Crystal; Symmetry; System; Functional; Calculated smallest direct gap [eV]; experiment
Cd2SnGeO6; R3; at 4 GPa; DFT-PBE; 0.867; -
hexagonal diamond Si; P6₃/mmc; -; GW (G₀W₀@LDA); 1.559; Si (diamond, Fd-3m): smallest direct gap = 3.4 eV (approximate)
HfSiC2; R3m; -; HSE06@PBE; 2.152; -
Mo2S3Se; P3m1; -; HSE06@PBE; 1.881; -
γ-AlH₃; -; under biaxial strain of -1.5% in the (010) plane; DFT-PBE; 3.484; unstrained AlH3 (R-3c): optical gap = 3.72 eV (powder, UV-vis diffuse reflectance absorption edge)
ZrSSe; -; free-standing 2D crystal, under an in-plane biaxial strain of +0.5%; HSE06@PBE; 2.333; -
orthorhombic HYO₂; Pmn2₁; -; PBE0@PBE; 7.355; -
rhombohedral ordered InTe₀.₅Se₀.₅; R3m; -; HSE03; 0.495; -